| compound | space group | case | experiment | functional | remark | result |
|---|---|---|---|---|---|---|
| 3R-GaSe | - | biaxially strained by +2.4% in the (0001) plane | unstrained GaSe (3-layer polytype, R3m): a = 3.75, c = 24 Å; unstrained GaSe (hexagonal): density 5.03 g/cm³ (300 K) | r²SCAN+D3(BJ) | - | lattice parameter a 3.844 angstrom; lattice constant c 23.66 angstrom; crystallographic density D_x 4.893 g/cm^3; mean nearest-neighbor separation 2.458 angstrom; distance from gallium to the closest atom in its first coordination shell 2.434 angstrom; longest Ga–neighbour distance in the first coordination sphere 2.483 angstrom |
| MnKRbF₅ | C2/m | - | - | PBE+U | - | lattice parameter a 13.38 angstrom; b-axis length 6.002 angstrom; lattice constant c 7.626 angstrom; conventional unit-cell parameter β 117.5 degrees |
| AlScLa₂O₆ | P4/mmm | at 7.5 GPa | - | PBEsol | - | lattice parameter a 5.417 angstrom; lattice constant c 3.893 angstrom; crystallographic density D_x 6.481 g/cm^3; mean nearest-neighbor separation 2.040 angstrom; distance from aluminum to the closest atom in its first coordination shell 1.828 angstrom; longest Al–neighbour distance in the first coordination sphere 1.946 angstrom |
| CsRbSnI6 | F-43m | +0.75% biaxial strain in the (111) plane | - | PBEsol | - | lattice parameter a 11.54 angstrom; crystallographic density D_x 4.742 g/cm^3; mean nearest-neighbor separation 3.135 angstrom; distance from tin to the closest atom in its first coordination shell 2.870 angstrom; longest Sn–neighbour distance in the first coordination sphere 2.870 angstrom; perpendicular strain ε_⊥ along the (111) normal -0.442 % |
| MnCo₃ | Pm3̄m | - | - | PBEsol | doubtful | lattice parameter a 3.425 angstrom; crystallographic density D_x 9.580 g/cm^3; mean nearest-neighbor separation 2.422 angstrom; distance from manganese to the closest atom in its first coordination shell 2.422 angstrom; longest Mn–neighbour distance in the first coordination sphere 2.422 angstrom |
| Zn₂Cd₃Se₅ | R3m | - | - | r²SCAN | - | lattice parameter a 4.193 angstrom; lattice constant c 51.95 angstrom; crystallographic density D_x 5.435 g/cm^3; mean nearest-neighbor separation 2.545 angstrom; distance from selenium to the closest atom in its first coordination shell 2.446 angstrom; longest Se–neighbour distance in the first coordination sphere 2.649 angstrom |
| NiMn₃N | P4̄m2 | biaxially strained by -1.2% in the (001) plane | - | PBEsol | - | lattice parameter a 3.705 angstrom; lattice constant c 3.745 angstrom; crystallographic density D_x 7.672 g/cm^3; mean nearest-neighbor separation 1.997 angstrom; distance from manganese to the closest atom in its first coordination shell 1.857 angstrom; longest Mn–neighbour distance in the first coordination sphere 1.873 angstrom |
| Ti₂ZrPb₃O₉ | Pmm2 | biaxially strained by +2% in the (010) plane | - | r²SCAN | - | lattice parameter a 4.059 angstrom; b-axis length 11.67 angstrom; lattice constant c 4.407 angstrom; crystallographic density D_x 7.580 g/cm^3; mean nearest-neighbor separation 2.022 angstrom; distance from oxygen to the closest atom in its first coordination shell 1.750 angstrom |
| Mn₂HfSr₃O₉ | P4mm | - | - | r²SCAN | - | lattice parameter a 3.950 angstrom; lattice constant c 11.59 angstrom; crystallographic density D_x 6.384 g/cm^3; mean nearest-neighbor separation 2.079 angstrom; distance from strontium to the closest atom in its first coordination shell 2.684 angstrom; longest Sr–neighbour distance in the first coordination sphere 2.886 angstrom |
| WTaS₂Se₂ | - | isolated sheet | - | PBEsol | - | lattice parameter a 3.294 angstrom; b-axis length 5.721 angstrom; mean nearest-neighbor separation 2.456 angstrom; thickness between the outermost atoms 3.236 angstrom; distance from selenium to the closest atom in its first coordination shell 2.537 angstrom; longest Se–neighbour distance in the first coordination sphere 2.584 angstrom |
| Cr₂SrP₂O₁₀ | Fddd | - | - | PBE+U | - | lattice parameter a 7.317 angstrom; b-axis length 11.84 angstrom; lattice constant c 16.11 angstrom |
| Co4GeBi | P-6m2 | - | - | PBE | - | lattice parameter a 4.215 angstrom; lattice constant c 5.246 angstrom; crystallographic density D_x 10.64 g/cm^3; mean nearest-neighbor separation 2.427 angstrom |
| SnGeSi₂O₈ | Pm | biaxially strained by +1% in the (001) plane | - | PBEsol | - | lattice parameter a 4.406 angstrom; b-axis length 2.899 angstrom; lattice constant c 8.800 angstrom; crystallographic density D_x 5.548 g/cm^3; mean nearest-neighbor separation 1.837 angstrom; distance from oxygen to the closest atom in its first coordination shell 1.777 angstrom |
| Ge₃Si₃N₈ | C2 | uniaxially strained by +0.8% along [001] | - | PBEsol | - | lattice parameter a 9.390 angstrom; b-axis length 6.622 angstrom; lattice constant c 6.629 angstrom; crystallographic density D_x 4.701 g/cm^3; mean nearest-neighbor separation 1.765 angstrom; distance from germanium to the closest atom in its first coordination shell 1.835 angstrom |
| AgKBrI | R3m | at 1 GPa | - | PBE | - | lattice parameter a 4.526 angstrom; lattice constant c 21.75 angstrom; crystallographic density D_x 4.569 g/cm^3; mean nearest-neighbor separation 3.063 angstrom; distance from iodine to the closest atom in its first coordination shell 2.987 angstrom; longest I–neighbour distance in the first coordination sphere 2.987 angstrom |
| In₃NSb₂ | Immm | at 4.5 GPa | - | PBE+D3(BJ) | - | lattice parameter a 3.232 angstrom; b-axis length 5.336 angstrom; lattice constant c 14.60 angstrom; crystallographic density D_x 7.941 g/cm^3; mean nearest-neighbor separation 2.544 angstrom; distance from indium to the closest atom in its first coordination shell 2.270 angstrom |